Computed values

Cd6FeO8 (space group I4/mmm) was studied in r2SCAN+U, where its magnetic moment equals 0.3 μB/atom.
NiTeSe (space group P213) was studied in derived from a Pourbaix diagram (r2SCAN, with tabulated energies of ions and oxides), where its max. ΔG_pbx per Ni atom (pH 0, −0.2 to 0.2 V) equals 0.72 eV.